DFT results

MnPO4·6H2O [P1, #1] was studied in r2SCAN meta-GGA, where its computed smallest direct band-gap energy E_g,dir equals 0.93 eV. Within HSE06 hybrid DFT, LuLaO3 [P3m1, #156] is found to have a computed smallest direct band-gap energy E_g,dir of 5.95 eV. As measured, LuLaO3 (Pnma) has an optical gap of 5.6 eV (at an unstated temperature, on a single crystal). Within HSE06 hybrid DFT, ZrHfBa2O6 [Fm-3m, #225] is found to have a computed smallest direct band-gap energy E_g,dir of 4.93 eV and a mass density of 7.26 g/cm³. BiSrO2I [Cmcm, #63] was studied in HSE06 hybrid DFT, where its computed smallest direct band-gap energy E_g,dir equals 4.29 eV. Within HSE06 hybrid DFT, SrAu2ThO4 [P2/m] is found to have a computed smallest direct band-gap energy E_g,dir of 3.47 eV, a mass density of 8.44 g/cm³ and an E_compound − E_competing phases of 82 meV/atom. Within r2SCAN meta-GGA, NaInS2 [R-3m] is found to have a computed smallest direct band-gap energy E_g,dir of 2.52 eV. Within r2SCAN+D4, SbBrCl2F6 [P-1, #2] is found to have a computed smallest direct band-gap energy E_g,dir of 2.31 eV. CdC2O5 [C2, #5] was studied in HSE06 hybrid DFT, where its computed smallest direct band-gap energy E_g,dir equals 5.93 eV.